First-principles data

- Ge3SnTi2O9 (P4/mmm): optB88-vdW (remark: doubtful: it includes the strain energy of another functional's geometry) E_f -1.93 eV per atom
- ScAlB2N4 (Pm): PET-OMat-S (machine-learned potential) E_f -1.05 eV per atom
- TaNbN2 (P3m1): r²SCAN E_f -0.94 eV per atom
- orthorhombic PbGeO4 (Pmn2_1, no. 31): SevenNet-0+D3(BJ) (machine-learned potential) E_f -1.26 eV per atom
- orthorhombic In4AlP2Sb3 (Imm2, no. 44): SCAN (remark: doubtful: it includes the strain energy of another functional's geometry) E_f -0.22 eV per atom
- wurtzite indium(III) antimonide: LDA E_f -0.08 eV per atom [observed: InSb (F-43m): formation enthalpy = -34.1 kJ/mol, or -0.1767 eV/atom (298 K, tin solution calorimetry)]
- Mg4N (Pm-3m): GGA-PBEsol E_f -0.24 eV per atom
- orthorhombic Pt2GeSi (Pmc2_1, no. 26): PET-MAD-S 1.6 (machine-learned potential) E_f -0.56 eV per atom